Simulation summary

formula & space group & case & functional & remark & result & lab value \\
\hline
A15 Nb₃Ir & - & ε_biax = +1% in the (001) plane, all other strains zero & MACE-MPA-0 (machine-learned potential) & - & total energy per atom referenced to zero strain 5.016 meV atom⁻¹; mean in-plane normal stress in the tension-positive convention 4.518 GPa & - \\
LaCuAl & P-62m & - & r2SCAN+rVV10+SOC & - & DOS within ~0.2 eV of E_F 0.527 states/eV per atom & - \\
LaLuS₃ & Cmcm & - & MACE-MPA-0 (machine-learned potential) & - & volume 23.5 Å³/atom & - \\
NbW & Fd-3m & -3% uniaxial strain parallel to [001] & LDA & without LO-TO splitting & top zone-centre optical mode 266 cm^-1 & - \\
Mg₃PbSe₄ & I-42m & - & r²SCAN & - & lowest q = 0 optical phonon frequency ν_opt (minus sign if imaginary) 53.45 cm^-1; orientationally averaged electronic relative permittivity ε_r,∞ 5.169; orientationally averaged refractive index in the long-wavelength limit 2.273; refractive index difference n_e − n_o -0.056 & - \\
CdHg₃Se₂STe & Cm & - & PET-OMAD-S (machine-learned potential) & without LO-TO splitting & top zone-centre optical mode 243 cm^-1 & - \\
3R-tungsten(IV) sulfide & R3m & ε = +3.6% along [11-20], all other strain components zero & GFN1-xTB (tight binding) & doubtful: it relaxed to a cell whose proportions differ from the given one's by over 8% & total energy per atom referenced to zero strain 12.92 meV atom⁻¹; uniaxial normal stress (compression negative) 6.458 GPa & - \\
ZnHg₄SSe₄ & Imm2 & constrained to the ZnCd₄SSe₄ lattice & HISS & - & calculated bandgap 0.59 eV & - \\
Y₄InAl₂N₇ & R3m & constrained to the Sc₄InAl₂N₇ lattice & r²SCAN & - & average nearest-neighbor distance 2.172 Å; avg. NN distance at the Y site (6 neighbors) 2.268 Å & - \\
cubic diamond (carbon) & - & - & N12 & - & volume 5.5 Å³/atom & volume 5.67 Å³/atom (293 K, diffraction) \\
CdInAlSe₃Te & P1 & +1.2% uniaxial strain parallel to [100] & r²SCAN & - & static k value 9.7 & - \\
SnSb₂Te₄ & R-3m & biaxial ε_∥ = -2.4%, (0001) plane & rVV10 & - & total energy per atom referenced to zero strain 8.121 meV atom⁻¹; mean in-plane normal stress in the tension-positive convention -1.631 GPa & - \\